DFT results

r²SCAN+U run on CoTi2O2(PO4)2 (P21/c, #14) finished: density = 3.60 g/cc, energy relative to the most stable decomposition products = -14 meV per atom
DFT-r2SCAN run on Ba2HfIrO6 (Fm-3m, #225) finished: volume per atom = 14 Å³/atom
HSE06+D3 run on La4Te2I3 (P-3m1, #164) finished: calculated electronic band gap = 0.0 eV
a learned potential, quasi-harmonic to first order, on a structure that the potential relaxed and DFT didn't run on PrNi (Cmcm, #63) finished: average linear thermal expansion coefficient at 300 K (machine-learning potential) = 12.1 10⁻⁶/K, average Grüneisen parameter at 300 K from a machine-learning potential = 1.32, α_V K_T (300 K, ML potential) = 2.50 MPa/K, α_a(300 K) from a machine-learned interatomic potential = 14.0 10⁻⁶/K, α_b (300 K, MLIP) = 23.9 10⁻⁶/K, thermal expansion coefficient along the c axis at 300 K from a machine-learned potential = -1.6 10⁻⁶/K
DFT-r2SCAN run on Mn2Co (Cmcm), (111) surface finished: vacuum work function = 4.3 eV
DFT-r2SCAN run on Sr2CaWO6 (P21/c) finished: modulus of elasticity in shear = 65 GPa, elastic modulus (E) = 167 GPa
DFT-r2SCAN run on CaPdGa (Pnma, #62) finished: phonon-limited resistivity along the most conductive direction at 300 K = 25.12 μΩ·cm
DFT-r2SCAN run on Cs2CdSnTe4 (I-4), (130) surface finished: surface energy γ = 0.2 J m-2
HSE06 with independent particles run on AgMg2InTe4 (I-42m, #121) finished: electronic dielectric constant ε_∞ (HSE06, IPA) = 6.21, absorption coefficient α at λ = 248 nm from the HSE06 band structure = 77.11 per μm
DFT-r2SCAN run on calcium metavanadate (Pbcn, #60) finished: bulk modulus B_0 = 111 GPa [lab value: CaV2O6 (C2/m): bulk modulus 49.1 GPa (powder, high-pressure synchrotron X-ray diffraction)]
r²SCAN+rVV10 run on Sr2YNbO6 (Fm-3m) finished: magnetic moment = 0.0 μ_B/atom
DFT-r2SCAN run on Hf5CuSb3 (P63/mcm, #193) finished: modulus of elasticity in shear = 73 GPa, elastic modulus (E) = 185 GPa